| formula | symmetry | case | functional | remark | result | measured |
|---|---|---|---|---|---|---|
| GaAl2N3 | P3m1, trigonal | under +2% of biaxial strain in the (0001) plane ({111} on the underlying cubic axes) | DFT (PBE) | - | theoretical widest gap near the Fermi level 2.665 eV; theoretical gap between filled and empty levels 2.665 eV | GaAl2N3 (alloy, P63mc): band gap = 4.87 eV (film, optical transmittance and reflectance) |
| B11 ZrAg | P4/nmm | - | MEAM (force field) | - | volume 20.0 Å³ per atom | volume = 19.85 Å³/atom (diffraction) |
| Ti3AlC | Pm-3m, cubic | neutral oxygen interstitial defect (O_i), 40-atom cell, from the pure elements | DFT (PBEsol) | - | formation energy -4.21 eV | - |
| CsCl-type MgAu | - | - | DFT (LDA) | - | volume 16.9 Å³ per atom | volume = 17.48 Å³/atom (diffraction) |
| Sr2HfZrO6 | I4/m, tetragonal | (1 0 0) face, 11.5 Å film | MACE-MPA-0+D3(BJ) (machine-learned potential) | - | surface energy 1.42 J/m² | - |
| Ta3Nb3PN5 | C2, monoclinic | - | DFT (LDA) | - | theoretical band gap 0.00 eV | - |
| rock-salt AlN | - | (1 1 0) face, 12.9 Å film | PBE+D4 | - | theoretical band gap 1.21 eV | bulk AlN (hexagonal): band gap = 6.2 eV (300 K, direct) |
| LuTaO4 | P2/c, monoclinic | - | DFT (LDA) | doubtful: it includes the strain energy of another functional's geometry | formation energy -3.67 eV per atom | - |
| SnSi3C4 | P-43m | - | DFT (r2SCAN) | - | lattice constant a 4.525 Å | - |
| ZrTiNbN3 | Imm2, orthorhombic | - | PET-OMAD-S (machine-learned potential) | - | volume 10.6 Å³ per atom | - |
| Cu3Se2 | Cm, monoclinic | neutral antisite copper on the selenium sublattice (Cu_Se), 30-atom cell, Cu-rich | DFT (r2SCAN) | doubtful: it includes the strain energy of another functional's geometry | formation energy 1.55 eV | - |
| Pd | Fm-3m | - | PW91+SOC | doubtful | density of states within about 0.4 eV of the Fermi level 1.612 states/eV per atom | - |
| Si2GeP3 | - | sheet | hybrid DFT (HSE06) | doubtful: it includes the strain energy of another functional's geometry | energy of mixing from GeP and SiP as such sheets 7.986 meV/atom | - |
| HfTiO4 | P4/nbm, tetragonal | - | DFT (PBE) | - | volume 10.6 Å³ per atom | - |
| PbSnO2 | P4mm, tetragonal | freestanding sheet, 4 layers | rev-vdW-DF2 | - | mean distance to the nearest neighbour 2.274 Å; height between the outermost atoms 17.55 Å; mean spacing of the layers 5.056 Å | - |
| wurtzite AlP | P63mc | (10-10) surface, 6.7 Å film | BLYP | - | electron affinity 3.58 eV | - |
| CsO3Cl | R3m, rhombohedral | - | DFT (PBE) | - | highest zone-centre vibration of the computed cell 899.4 cm⁻¹ | - |
| CrTaSe4 | Pmn21, orthorhombic | - | rev-vdW-DF2 | - | volume 21.8 Å³ per atom | - |
| MgCd2Zn3O6 | Cm | neutral O interstitial, 36-atom cell, from the pure elements | DFT (PBE) | - | formation energy 0.82 eV | - |
| BiSbTe3 | - | sheet | hybrid DFT (HSE06) | - | theoretical band gap 1.13 eV | - |
| Mg2SnGeO6 | R3, rhombohedral | neutral antisite tin on the magnesium sublattice (Sn_Mg) (site 2 of 2), 40-atom cell, from the pure elements | revTPSS | doubtful: it includes the strain energy of another functional's geometry | formation energy 5.89 eV | - |
| wurtzite AlSb | P63mc, hexagonal | (11-20) face, 8.8 Å film | CHGNet 0.3.0 (machine-learned potential) | - | surface energy 0.30 J/m² | - |
| stannite Cu2ZnGeS4 | I-42m | neutral Zn vacancy, 32-atom cell, from the pure elements | PW91 | doubtful: it includes the strain energy of another functional's geometry | formation energy 1.79 eV | - |
| α-GeS | - | freestanding sheet, 1 layer | DFT (LDA) | - | ionization energy 4.73 eV | GeS (orthorhombic (GeS-type, Pnma)): ionisation energy = 5.7 eV (photoemission) |
| Cd2Hg2SeTe3 | R3m, rhombohedral | (11-20) face, 9.3 Å film | PBE+D3(BJ) | - | electron affinity 4.04 eV | - |
| gray tin (Sn) | - | - | PBEsol+D3(BJ) | doubtful | density of states within about 0.2 eV of the Fermi level 0.094 states/eV per atom | - |
| rhombohedral GaF3 | - | (10-10) face, 5.7 Å film | DFT (PBEsol) | - | ionization energy 9.73 eV | - |
| TiMoNH | R3m, rhombohedral | - | PET-OMat-S (machine-learned potential) | - | elastic constant C44 120.2 GPa; Poisson's ratio (Hill average) 0.293; longitudinal speed of sound in a polycrystal 7.575 km/s; transverse speed of sound in a polycrystal 4.096 km/s; elastic Debye temperature 646.1 K | - |
| L12-ordered Fe3Pt | - | - | DFT (PBE) | - | magnetic moment 2.02 μB per atom | saturation moment per atom = 2.24 μB (Cu3Au type, 0 K, ordered state) |
| Sr2CrHfO6 | Fm-3m | - | DFT (PBEsol) | - | density of states within about 0.4 eV of the Fermi level 0.303 states/eV per atom; spin polarisation near the Fermi level 99.96 %; largest spin moment on one atom 1.869 μB | - |
| In2AlGaAs3Sb | Pmm2 | Pb substituting for In, 1 in 8 | BLYP | doubtful: it includes the strain energy of another functional's geometry | substitution energy 1.03 eV | - |
| MnBi2Se2Te2 | P1 | neutral Te interstitial, 28-atom cell | rVV10 | - | theoretical gap between filled and empty levels 0.192 eV | - |